Simulation summary

| Compound | Space group | Case | expt. | Theory | Remark | Result |
|---|---|---|---|---|---|---|
| rutile TiO2/HfO2 (110) superlattice | - | 2 and 2 cation planes in turn, stress-free, space group P-1, the ideal rutile cell's axes a ≤ b | - | DFT (LDA) | not checked against measurements | a-axis lattice constant 4.693 Å; unit-cell dimension b 4.700 Å; unit cell parameter c 3.084 Å; cell volume per formula unit 34.01 Å3; max. cell-angle deviation from 90° 1.4 degrees |
| rutile cell of 8 TiO2 formula units in which zirconium replaces 1 of the titanium atoms | - | stress-free, space group C2/m, the ideal rutile cell's axes a ≤ b | - | DFT-PBEsol | not checked against measurements | a-axis lattice constant 4.634 Å; unit-cell dimension b 4.634 Å; unit cell parameter c 2.981 Å; cell volume per formula unit 32.01 Å3; max. cell-angle deviation from 90° 0.8 degrees |
| wurtzite GaN alloyed with Ca and Si at 8.33% and 8.33% of the cation sites, respectively | - | stress-free, one quasi-random Ga40Ca4Si4N48 cell | - | r2SCAN+rVV10 | not checked against measurements | a-axis lattice constant 3.201 Å; c lattice parameter 5.211 Å |
| rock-salt ZrAs | - | - | a = 5.434 Å (B1) | DFT-r2SCAN | the lattice has imaginary phonons at 295 K in one or more functionals | cell parameter a 5.459 Å |
| Al0.75Sc0.25N (wurtzite), O content 6.25% of anion sites, compensating cation vacancies 2.08% of cation sites | - | (0001) film at +2% biaxial strain, one quasi-random Al35Sc12N45O3 cell | - | DFT (LDA) | not checked against measurements | a-axis lattice constant 3.267 Å; c lattice parameter 4.830 Å |
| AlN (wurtzite), O content 6.25% of anion sites, compensating cation vacancies 2.08% of cation sites | - | (0001) film at +2% biaxial strain, Al47N45O3 cell | - | DFT-r2SCAN | not checked against measurements | a-axis lattice constant 3.170 Å; c lattice parameter 4.909 Å |
| TiO2:Al (rutile, 2 Al_Ti + 1 V_O in 8 f.u.) | - | lowest arrangement found, (100) film at -1% biaxial strain, space group P1, the ideal rutile cell's axes | - | r2SCAN+rVV10 | not checked against measurements | a-axis lattice constant 4.588 Å; unit-cell dimension b 4.489 Å; unit cell parameter c 2.924 Å; cell volume per formula unit 30.10 Å3; max. cell-angle deviation from 90° 1.7 degrees |
| wurtzite AlN with B on 4.17% of the cation sites and La on 4.17% of the cation sites | - | stress-free, one quasi-random Al44B2La2N48 cell | - | DFT (LDA) | not checked against measurements | a-axis lattice constant 3.100 Å; c lattice parameter 4.968 Å |
| polar Pca2₁ HfO2 with cation-site fractions of 6.25% Al and 6.25% Ta | - | stress-free, one quasi-random Hf28Al2Ta2O64 cell | - | DFT-HSE06 | not checked against measurements | a-axis lattice constant 5.256 Å; cell length b 4.993 Å; c lattice parameter 5.038 Å |
| eta2-AlCu | - | - | - | DFT-r2SCAN | - | cell parameter a 11.975 Å; unit cell dimension b 4.0657 Å; unit-cell parameter c 6.8544 Å |
| wz-Al0.67Sc0.33N with Hf and compensating vacancies on 6.25% and 2.08% of the cation lattice sites, respectively | - | stress-free, one quasi-random Al28Sc16Hf3N48 cell | - | DFT-PBEsol | not checked against measurements | a-axis lattice constant 3.319 Å; c lattice parameter 4.912 Å |
| ZnO (wurtzite), Be content 33.3% of cation sites | - | stress-free, one quasi-random Zn32Be16O48 cell | - | DFT-HSE06 | not checked against measurements | a-axis lattice constant 3.064 Å; c lattice parameter 4.948 Å |
| rocksalt MgO with 1 Mg replaced by Be in a supercell of 16 formula units | - | (001) film clamped to the lattice of VN, space group Cm, pseudocubic axes a ≤ b | - | DFT (LDA) | not checked against measurements | a-axis lattice constant 4.045 Å; unit-cell dimension b 4.045 Å; unit cell parameter c 4.212 Å; cell volume per formula unit 17.22 Å3; max. cell-angle deviation from 90° 0.2 degrees |
| polar orthorhombic (Pca21) HfO2 with Sm on 6.25% of the cation sites and compensating vacancies on 1.56% of the O sites | - | stress-free, one quasi-random Hf30Sm2O63 cell | - | DFT-PBEsol | not checked against measurements | a-axis lattice constant 5.250 Å; cell length b 5.038 Å; c lattice parameter 5.077 Å |
| wurtzite AlN alloyed with Mg and Hf at 8.33% and 8.33% of the cation sites, respectively | - | (0001) film at -3% biaxial strain, one quasi-random Al40Mg4Hf4N48 cell | - | DFT (LDA) | not checked against measurements | a-axis lattice constant 3.060 Å; c lattice parameter 5.076 Å |
| wurtzite AlN with Zn on 12.5% of the cation sites and Zr on 12.5% of the cation sites | - | stress-free, one quasi-random Al36Zn6Zr6N48 cell | - | r2SCAN+rVV10 | not checked against measurements | a-axis lattice constant 3.198 Å; c lattice parameter 5.020 Å |
| NaCl-type ZnO with Ca substituting 25% of the cations | - | stress-free, one quasi-random Zn36Ca12O48 cell | - | DFT (LDA) | not checked against measurements | a-axis lattice constant 4.341 Å |
| gallium-doped Al0.67Sc0.33N, hexagonal BN-like polymorph with planarity enforced, 8.33% cation-site doping | - | stress-free, one quasi-random Al28Sc16Ga4N48 cell | - | DFT (LDA) | - | a-axis lattice constant 3.411 Å; c lattice parameter 4.258 Å |
| SrZrO3 (perovskite) | - | (001) film at +1% biaxial strain, space group Pnma, pseudocubic axes a ≤ b | - | DFT-PBEsol | not checked against measurements | a-axis lattice constant 4.130 Å; unit-cell dimension b 4.130 Å; unit cell parameter c 4.058 Å; cell volume per formula unit 69.23 Å3; average bond angle at the anions bridging octahedra 155.5 degrees |
| Y2Ni12P7 | P-6 | - | - | DFT-r2SCAN | - | cell parameter a 8.979 Å; unit-cell parameter c 3.670 Å |
| zinc blende GaN with B on 8.33% of the cation sites | - | stress-free, one quasi-random Ga44B4N48 cell | - | r2SCAN+rVV10 | not checked against measurements | a-axis lattice constant 4.417 Å |
| Pca21-phase HfO2 doped with 12.5% Y and 6.25% Ce (cation-site basis) and containing 3.12% compensating O vacancies (O-site basis) | - | stress-free, one quasi-random Hf26Y4Ce2O62 cell | - | DFT-PBEsol | the polar phase is strongly distorted | a-axis lattice constant 5.219 Å; cell length b 5.105 Å; c lattice parameter 5.115 Å |
| AlN (wurtzite), Lu content 4.17% of cation sites | - | stress-free, one quasi-random Al46Lu2N48 cell | - | DFT (LDA) | not checked against measurements | a-axis lattice constant 3.113 Å; c lattice parameter 4.965 Å |
| r-TiO2 (rutile phase) | - | (100) film clamped to the lattice of RhO2, space group Pnn2, the ideal rutile cell's axes | - | DFT (LDA) | not checked against measurements | a-axis lattice constant 4.532 Å; unit-cell dimension b 4.428 Å; unit cell parameter c 3.061 Å; cell volume per formula unit 30.72 Å3 |
| anatase cell of 8 TiO2 units with 2 Ga and 1 W occupying Ti positions | - | lowest arrangement found, stress-free, space group Cm, the ideal anatase cell's axes a ≤ b | - | DFT-PBEsol | not checked against measurements | a-axis lattice constant 3.761 Å; unit-cell dimension b 3.780 Å; unit cell parameter c 9.692 Å; cell volume per formula unit 34.45 Å3; max. cell-angle deviation from 90° 0.2 degrees |
| ZnO (wurtzite), Mg content 16.7% of cation sites | - | (0001) film at -1% biaxial strain, one quasi-random Zn40Mg8O48 cell | - | r2SCAN+rVV10 | not checked against measurements | a-axis lattice constant 3.199 Å; c lattice parameter 5.234 Å |
| rutile TiO2 with 1 Ti replaced by Al and 1 interstitial hydrogen in a supercell of 8 formula units | - | lowest arrangement found, (101) film clamped to the lattice of RuO2, space group P1, the ideal rutile cell's axes | - | DFT-PBEsol | not checked against measurements; for one orientation of the dopants | a-axis lattice constant 4.663 Å; unit-cell dimension b 4.407 Å; unit cell parameter c 2.944 Å; cell volume per formula unit 30.25 Å3; max. cell-angle deviation from 90° 0.8 degrees |
| HgTl | Pm-3m | - | a = 3.715 Å (diffraction) | DFT-PBEsol | - | cell parameter a 3.750 Å |
| polar orthorhombic (Pca21) HfO2 with Al on 3.12% of the cation sites and V on 3.12% of the cation sites | - | stress-free, one quasi-random Hf30AlVO64 cell | - | DFT-r2SCAN | not checked against measurements | a-axis lattice constant 5.269 Å; cell length b 5.010 Å; c lattice parameter 5.047 Å |
| rutile cell of 8 TiO2 formula units in which tin replaces 1 of the titanium atoms | - | (101) film clamped to the lattice of RuO2, space group P-1, the ideal rutile cell's axes | - | r2SCAN+rVV10 | not checked against measurements; for one orientation of the dopants | a-axis lattice constant 4.617 Å; unit-cell dimension b 4.466 Å; unit cell parameter c 2.997 Å; cell volume per formula unit 30.89 Å3; max. cell-angle deviation from 90° 1.5 degrees |
| TiRh3 | Pm-3m | - | a = 3.821 Å (AuCu3 type) | DFT-PBEsol | - | cell parameter a 3.800 Å |
| IrO2 | P42/mnm | rutile-type structure | a = 4.499, c = 3.155 Å (rutile) | RPBE | - | cell parameter a 4.567 Å; unit-cell parameter c 3.192 Å |